r2SCAN+U predicts that sanmartinite (zinc tungsten oxide) has a lattice thermal conductivity along the a axis at room temperature from the Boltzmann transport equation with r2SCAN+U of 4.34 W/m-K, a lattice contribution to the thermal conductivity along b at room temperature (Peierls–Boltzmann equation, r2SCAN with a Hubbard U correction) of 2.72 W/m-K, a phonon thermal conductivity in the c direction at room temperature from the BTE with r2SCAN+U force constants of 6.55 W/m-K, a lattice thermal conductivity along the most conductive direction at room temperature (BTE, r2SCAN+U) of 6.62 W/m-K, a MFP above which phonons contribute half of κ<sub>L</sub> at room temperature from the Boltzmann transport equation with r²SCAN+U of 13.1 nm and an average lattice thermal conductivity of the isotopically pure crystal at room temperature (BTE, r2SCAN+U) of 4.57 W/m-K. Experiment gives it a thermal conductivity of 4.54 W/(m K) (along c, 300 K, steady-state longitudinal heat flow).
r2SCAN+U gives sarcopside ferrous orthophosphate (space group P2<sub>1</sub>/c, monoclinic) (remark: without scattering by spins) a lattice thermal conductivity along the a axis at room temperature from the Boltzmann transport equation with r2SCAN+U of 4.56 W/m-K, a lattice contribution to the thermal conductivity along b at room temperature (Peierls–Boltzmann equation, r2SCAN with a Hubbard U correction) of 5.03 W/m-K, a phonon thermal conductivity in the c direction at room temperature from the BTE with r2SCAN+U force constants of 4.03 W/m-K, a lattice thermal conductivity along the most conductive direction at room temperature (BTE, r2SCAN+U) of 5.13 W/m-K and an average lattice thermal conductivity of the isotopically pure crystal at room temperature (BTE, r2SCAN+U) of 4.54 W/m-K.
r2SCAN+U gives SrNi<sub>2</sub>(PO<sub>4</sub>)<sub>2</sub> (space group P-1, triclinic) (remark: without scattering by spins) a lattice thermal conductivity along the a axis at room temperature from the Boltzmann transport equation with r2SCAN+U of 2.85 W/m-K, a lattice contribution to the thermal conductivity along b at room temperature (Peierls–Boltzmann equation, r2SCAN with a Hubbard U correction) of 2.00 W/m-K, a phonon thermal conductivity in the c direction at room temperature from the BTE with r2SCAN+U force constants of 2.11 W/m-K, a lattice thermal conductivity along the most conductive direction at room temperature (BTE, r2SCAN+U) of 2.95 W/m-K and an average lattice thermal conductivity of the isotopically pure crystal at room temperature (BTE, r2SCAN+U) of 2.36 W/m-K.
r2SCAN+U predicts that triclinic copper(II) tungstate (remark: without scattering by spins) has a lattice thermal conductivity along the a axis at room temperature from the Boltzmann transport equation with r2SCAN+U of 5.48 W/m-K, a lattice contribution to the thermal conductivity along b at room temperature (Peierls–Boltzmann equation, r2SCAN with a Hubbard U correction) of 8.47 W/m-K, a phonon thermal conductivity in the c direction at room temperature from the BTE with r2SCAN+U force constants of 4.71 W/m-K, a lattice thermal conductivity along the most conductive direction at room temperature (BTE, r2SCAN+U) of 9.35 W/m-K and an average lattice thermal conductivity of the isotopically pure crystal at room temperature (BTE, r2SCAN+U) of 6.47 W/m-K.
r2SCAN+U gives alpha-Cu3V2O8 (space group P-1) (remark: without scattering by spins) a lattice thermal conductivity along the a axis at room temperature from the Boltzmann transport equation with r2SCAN+U of 3.25 W/m-K, a lattice contribution to the thermal conductivity along b at room temperature (Peierls–Boltzmann equation, r2SCAN with a Hubbard U correction) of 2.22 W/m-K, a phonon thermal conductivity in the c direction at room temperature from the BTE with r2SCAN+U force constants of 3.33 W/m-K, a lattice thermal conductivity along the most conductive direction at room temperature (BTE, r2SCAN+U) of 4.18 W/m-K and an average lattice thermal conductivity of the isotopically pure crystal at room temperature (BTE, r2SCAN+U) of 2.91 W/m-K.
r2SCAN+U gives double perovskite La<sub>2</sub>NiTiO<sub>6</sub> (remark: without scattering by spins) a lattice thermal conductivity along the a axis at room temperature from the Boltzmann transport equation with r2SCAN+U of 4.50 W/m-K, a lattice contribution to the thermal conductivity along b at room temperature (Peierls–Boltzmann equation, r2SCAN with a Hubbard U correction) of 3.75 W/m-K, a phonon thermal conductivity in the c direction at room temperature from the BTE with r2SCAN+U force constants of 4.43 W/m-K, a lattice thermal conductivity along the most conductive direction at room temperature (BTE, r2SCAN+U) of 4.50 W/m-K and an average lattice thermal conductivity of the isotopically pure crystal at room temperature (BTE, r2SCAN+U) of 4.22 W/m-K.
r2SCAN+U predicts that MgVO<sub>2</sub> (space group R-3m, rhombohedral) (remark: without scattering by spins) has a lattice thermal conductivity along the a axis at room temperature from the Boltzmann transport equation with r2SCAN+U of 30.14 W/m-K, a lattice contribution to the thermal conductivity along b at room temperature (Peierls–Boltzmann equation, r2SCAN with a Hubbard U correction) of 30.14 W/m-K, a phonon thermal conductivity in the c direction at room temperature from the BTE with r2SCAN+U force constants of 32.71 W/m-K, a lattice thermal conductivity along the most conductive direction at room temperature (BTE, r2SCAN+U) of 32.71 W/m-K and an average lattice thermal conductivity of the isotopically pure crystal at room temperature (BTE, r2SCAN+U) of 32.83 W/m-K.
r2SCAN+U predicts that nickel orthoarsenate (space group Cmce, orthorhombic) (remark: without scattering by spins) has a lattice thermal conductivity along the a axis at room temperature from the Boltzmann transport equation with r2SCAN+U of 14.88 W/m-K, a lattice contribution to the thermal conductivity along b at room temperature (Peierls–Boltzmann equation, r2SCAN with a Hubbard U correction) of 12.98 W/m-K, a phonon thermal conductivity in the c direction at room temperature from the BTE with r2SCAN+U force constants of 16.62 W/m-K, a lattice thermal conductivity along the most conductive direction at room temperature (BTE, r2SCAN+U) of 16.62 W/m-K and an average lattice thermal conductivity of the isotopically pure crystal at room temperature (BTE, r2SCAN+U) of 14.97 W/m-K.
r2SCAN+U gives CrZrO<sub>4</sub> (space group C2/c, monoclinic) (remark: without scattering by spins) a lattice thermal conductivity along the a axis at room temperature from the Boltzmann transport equation with r2SCAN+U of 7.77 W/m-K, a lattice contribution to the thermal conductivity along b at room temperature (Peierls–Boltzmann equation, r2SCAN with a Hubbard U correction) of 5.51 W/m-K, a phonon thermal conductivity in the c direction at room temperature from the BTE with r2SCAN+U force constants of 7.38 W/m-K, a lattice thermal conductivity along the most conductive direction at room temperature (BTE, r2SCAN+U) of 8.95 W/m-K and an average lattice thermal conductivity of the isotopically pure crystal at room temperature (BTE, r2SCAN+U) of 7.04 W/m-K.
r2SCAN+U gives tetragonal spinel copper(II) chromite (remark: without scattering by spins) a lattice thermal conductivity along the a axis at room temperature from the Boltzmann transport equation with r2SCAN+U of 6.95 W/m-K, a lattice contribution to the thermal conductivity along b at room temperature (Peierls–Boltzmann equation, r2SCAN with a Hubbard U correction) of 6.95 W/m-K, a phonon thermal conductivity in the c direction at room temperature from the BTE with r2SCAN+U force constants of 6.02 W/m-K, a lattice thermal conductivity along the most conductive direction at room temperature (BTE, r2SCAN+U) of 6.95 W/m-K and an average lattice thermal conductivity of the isotopically pure crystal at room temperature (BTE, r2SCAN+U) of 6.67 W/m-K.
r2SCAN+U gives Li<sub>2</sub>VF<sub>6</sub> (space group P4<sub>2</sub>/mnm, tetragonal) (remark: without scattering by spins) a lattice thermal conductivity along the a axis at room temperature from the Boltzmann transport equation with r2SCAN+U of 2.95 W/m-K, a lattice contribution to the thermal conductivity along b at room temperature (Peierls–Boltzmann equation, r2SCAN with a Hubbard U correction) of 2.95 W/m-K, a phonon thermal conductivity in the c direction at room temperature from the BTE with r2SCAN+U force constants of 2.41 W/m-K, a lattice thermal conductivity along the most conductive direction at room temperature (BTE, r2SCAN+U) of 2.95 W/m-K and an average lattice thermal conductivity of the isotopically pure crystal at room temperature (BTE, r2SCAN+U) of 2.77 W/m-K.
r2SCAN+U gives NiTi<sub>2</sub>O<sub>5</sub> (space group C2/c, monoclinic) (remark: without scattering by spins) a lattice thermal conductivity along the a axis at room temperature from the Boltzmann transport equation with r2SCAN+U of 8.26 W/m-K, a lattice contribution to the thermal conductivity along b at room temperature (Peierls–Boltzmann equation, r2SCAN with a Hubbard U correction) of 8.35 W/m-K, a phonon thermal conductivity in the c direction at room temperature from the BTE with r2SCAN+U force constants of 9.48 W/m-K, a lattice thermal conductivity along the most conductive direction at room temperature (BTE, r2SCAN+U) of 9.49 W/m-K and an average lattice thermal conductivity of the isotopically pure crystal at room temperature (BTE, r2SCAN+U) of 8.71 W/m-K.
r2SCAN+U+rVV10 predicts that Cu<sub>2</sub>Mg(PO<sub>4</sub>)<sub>2</sub> (space group P1, triclinic) (remark: without scattering by spins) has a lattice thermal conductivity along the a axis at room temperature from the Boltzmann transport equation with r2SCAN+U of 7.71 W/m-K, a lattice contribution to the thermal conductivity along b at room temperature (Peierls–Boltzmann equation, r2SCAN with a Hubbard U correction) of 6.12 W/m-K, a phonon thermal conductivity in the c direction at room temperature from the BTE with r2SCAN+U force constants of 7.16 W/m-K, an average lattice thermal conductivity of the isotopically pure crystal at room temperature (BTE, r2SCAN+U) of 6.73 W/m-K and a highest directional κ<sub>L</sub> at room temperature (vdW-corrected r²SCAN+U) of 8.46 W/m-K.
r2SCAN+U predicts that PtCrSbO<sub>6</sub> (space group P4<sub>2</sub>nm, tetragonal) (remark: without scattering by spins) has a lattice thermal conductivity along the a axis at room temperature from the Boltzmann transport equation with r2SCAN+U of 30.52 W/m-K, a lattice contribution to the thermal conductivity along b at room temperature (Peierls–Boltzmann equation, r2SCAN with a Hubbard U correction) of 30.52 W/m-K, a phonon thermal conductivity in the c direction at room temperature from the BTE with r2SCAN+U force constants of 42.93 W/m-K, a lattice thermal conductivity along the most conductive direction at room temperature (BTE, r2SCAN+U) of 42.93 W/m-K and an average lattice thermal conductivity of the isotopically pure crystal at room temperature (BTE, r2SCAN+U) of 35.08 W/m-K.
r2SCAN+U predicts that NaMnO2 (space group Pmmn) (remark: without scattering by spins) has a lattice thermal conductivity along the a axis at room temperature from the Boltzmann transport equation with r2SCAN+U of 24.35 W/m-K, a lattice contribution to the thermal conductivity along b at room temperature (Peierls–Boltzmann equation, r2SCAN with a Hubbard U correction) of 6.49 W/m-K, a phonon thermal conductivity in the c direction at room temperature from the BTE with r2SCAN+U force constants of 6.28 W/m-K, a lattice thermal conductivity along the most conductive direction at room temperature (BTE, r2SCAN+U) of 24.35 W/m-K and an average lattice thermal conductivity of the isotopically pure crystal at room temperature (BTE, r2SCAN+U) of 12.38 W/m-K.
r2SCAN+U gives Cd<sub>2</sub>Pt<sub>3</sub>O<sub>8</sub> (space group C2/m, monoclinic) a lattice thermal conductivity along the a axis at room temperature from the Boltzmann transport equation with r2SCAN+U of 9.27 W/m-K, a lattice contribution to the thermal conductivity along b at room temperature (Peierls–Boltzmann equation, r2SCAN with a Hubbard U correction) of 17.19 W/m-K, a phonon thermal conductivity in the c direction at room temperature from the BTE with r2SCAN+U force constants of 17.45 W/m-K, a lattice thermal conductivity along the most conductive direction at room temperature (BTE, r2SCAN+U) of 17.51 W/m-K, a MFP above which phonons contribute half of κ<sub>L</sub> at room temperature from the Boltzmann transport equation with r²SCAN+U of 86.3 nm and an average lattice thermal conductivity of the isotopically pure crystal at room temperature (BTE, r2SCAN+U) of 14.36 W/m-K.
r2SCAN+U gives MgFeCrO<sub>4</sub> (space group Imma, orthorhombic) (remark: without scattering by spins) a lattice thermal conductivity along the a axis at room temperature from the Boltzmann transport equation with r2SCAN+U of 30.73 W/m-K, a lattice contribution to the thermal conductivity along b at room temperature (Peierls–Boltzmann equation, r2SCAN with a Hubbard U correction) of 34.09 W/m-K, a phonon thermal conductivity in the c direction at room temperature from the BTE with r2SCAN+U force constants of 31.52 W/m-K, a lattice thermal conductivity along the most conductive direction at room temperature (BTE, r2SCAN+U) of 34.09 W/m-K and an average lattice thermal conductivity of the isotopically pure crystal at room temperature (BTE, r2SCAN+U) of 32.43 W/m-K.
r2SCAN+U predicts that MgNiMn3O8 (space group R-3m) (remark: without scattering by spins) has a lattice thermal conductivity along the a axis at room temperature from the Boltzmann transport equation with r2SCAN+U of 22.82 W/m-K, a lattice contribution to the thermal conductivity along b at room temperature (Peierls–Boltzmann equation, r2SCAN with a Hubbard U correction) of 22.82 W/m-K, a phonon thermal conductivity in the c direction at room temperature from the BTE with r2SCAN+U force constants of 10.28 W/m-K, a lattice thermal conductivity along the most conductive direction at room temperature (BTE, r2SCAN+U) of 22.82 W/m-K and an average lattice thermal conductivity of the isotopically pure crystal at room temperature (BTE, r2SCAN+U) of 18.90 W/m-K.
r2SCAN+U gives ZnNiO<sub>2</sub> (space group R-3m, rhombohedral) (remark: without scattering by spins) a lattice thermal conductivity along the a axis at room temperature from the Boltzmann transport equation with r2SCAN+U of 12.09 W/m-K, a lattice contribution to the thermal conductivity along b at room temperature (Peierls–Boltzmann equation, r2SCAN with a Hubbard U correction) of 12.09 W/m-K, a phonon thermal conductivity in the c direction at room temperature from the BTE with r2SCAN+U force constants of 12.15 W/m-K, a lattice thermal conductivity along the most conductive direction at room temperature (BTE, r2SCAN+U) of 12.15 W/m-K and an average lattice thermal conductivity of the isotopically pure crystal at room temperature (BTE, r2SCAN+U) of 12.37 W/m-K.
r2SCAN+U gives AgNiF<sub>5</sub> (space group C2/c, monoclinic) (remark: without scattering by spins) a lattice thermal conductivity along the a axis at room temperature from the Boltzmann transport equation with r2SCAN+U of 2.26 W/m-K, a lattice contribution to the thermal conductivity along b at room temperature (Peierls–Boltzmann equation, r2SCAN with a Hubbard U correction) of 2.65 W/m-K, a phonon thermal conductivity in the c direction at room temperature from the BTE with r2SCAN+U force constants of 2.21 W/m-K, a lattice thermal conductivity along the most conductive direction at room temperature (BTE, r2SCAN+U) of 2.65 W/m-K and an average lattice thermal conductivity of the isotopically pure crystal at room temperature (BTE, r2SCAN+U) of 2.22 W/m-K.
r2SCAN+U predicts that Zn<sub>2</sub>Ge<sub>3</sub>O<sub>8</sub> (space group P6<sub>3</sub>mc, hexagonal) has a lattice thermal conductivity along the a axis at room temperature from the Boltzmann transport equation with r2SCAN+U of 12.39 W/m-K, a lattice contribution to the thermal conductivity along b at room temperature (Peierls–Boltzmann equation, r2SCAN with a Hubbard U correction) of 12.39 W/m-K, a phonon thermal conductivity in the c direction at room temperature from the BTE with r2SCAN+U force constants of 7.99 W/m-K, a lattice thermal conductivity along the most conductive direction at room temperature (BTE, r2SCAN+U) of 12.39 W/m-K, a MFP above which phonons contribute half of κ<sub>L</sub> at room temperature from the Boltzmann transport equation with r²SCAN+U of 56.1 nm and an average lattice thermal conductivity of the isotopically pure crystal at room temperature (BTE, r2SCAN+U) of 11.13 W/m-K.
r2SCAN+U gives Zn<sub>3</sub>Cr<sub>3</sub>O<sub>8</sub> (space group R-3m, rhombohedral) (remark: without scattering by electrons or spins) a lattice thermal conductivity along the a axis at room temperature from the Boltzmann transport equation with r2SCAN+U of 17.84 W/m-K, a lattice contribution to the thermal conductivity along b at room temperature (Peierls–Boltzmann equation, r2SCAN with a Hubbard U correction) of 17.84 W/m-K, a phonon thermal conductivity in the c direction at room temperature from the BTE with r2SCAN+U force constants of 13.31 W/m-K, a lattice thermal conductivity along the most conductive direction at room temperature (BTE, r2SCAN+U) of 17.84 W/m-K and an average lattice thermal conductivity of the isotopically pure crystal at room temperature (BTE, r2SCAN+U) of 16.59 W/m-K.
r2SCAN+U gives GaMoO<sub>3</sub> (space group C2/c, monoclinic) (remark: without scattering by spins) a lattice thermal conductivity along the a axis at room temperature from the Boltzmann transport equation with r2SCAN+U of 15.07 W/m-K, a lattice contribution to the thermal conductivity along b at room temperature (Peierls–Boltzmann equation, r2SCAN with a Hubbard U correction) of 11.83 W/m-K, a phonon thermal conductivity in the c direction at room temperature from the BTE with r2SCAN+U force constants of 17.41 W/m-K, a lattice thermal conductivity along the most conductive direction at room temperature (BTE, r2SCAN+U) of 17.46 W/m-K and an average lattice thermal conductivity of the isotopically pure crystal at room temperature (BTE, r2SCAN+U) of 14.72 W/m-K.
r2SCAN+U gives K2Cu9CdV6O26 (space group Pm) (remark: without scattering by spins) a lattice thermal conductivity along the a axis at room temperature from the Boltzmann transport equation with r2SCAN+U of 1.39 W/m-K, a lattice contribution to the thermal conductivity along b at room temperature (Peierls–Boltzmann equation, r2SCAN with a Hubbard U correction) of 1.09 W/m-K, a phonon thermal conductivity in the c direction at room temperature from the BTE with r2SCAN+U force constants of 0.61 W/m-K, a lattice thermal conductivity along the most conductive direction at room temperature (BTE, r2SCAN+U) of 1.39 W/m-K and an average lattice thermal conductivity of the isotopically pure crystal at room temperature (BTE, r2SCAN+U) of 1.03 W/m-K.